{"compound": "GdScO2", "space_group": "R-3m", "system": "at 8 GPa", "method": "optB86b-vdW+U", "net spin moment [μB per atom]": 1.8}
{"compound": "ZrAgCu4", "space_group": "F-43m", "method": "r2SCAN", "cell parameter a [Å]": 6.935, "ρ_calc [g/cc]": 9.028, "mean nearest-neighbor separation [Å]": 2.586, "measured": "a = 6.96 Å (polycrystal, X-ray powder diffraction)"}
{"compound": "AlLa", "space_group": "#221", "method": "LDA", "computed energy gap [eV]": 0.0, "measured": "AlLa (Cmcm): band gap 0 eV (a metal, no gap)"}
{"compound": "ScNiF₆", "space_group": "#148", "system": "1.5 GPa", "method": "r2SCAN", "remark": "without LO-TO splitting", "top zone-centre optical mode [1/cm]": 616}
{"compound": "In₂B₂N₂SbAs", "space_group": "#8", "method": "HSE06", "computed energy gap [eV]": 0.0}
{"compound": "Cd₂Zn₄S₃Se₃", "space_group": "#156", "system": "ε_biax = +1% in the (101̄0) plane", "method": "PET-OMAD-S (machine-learned potential)", "mean atomic volume [Å^3/atom]": 23}
{"compound": "Pb₂AlNbO₆", "space_group": "#123", "method": "MACE-MPA-0 (machine-learned potential)", "lowest ω_opt(Γ) (< 0 if imaginary) [1/cm]": -99.82}
{"compound": "TaPdCu", "space_group": "#187", "method": "HSE06", "mean atomic volume [Å^3/atom]": 15}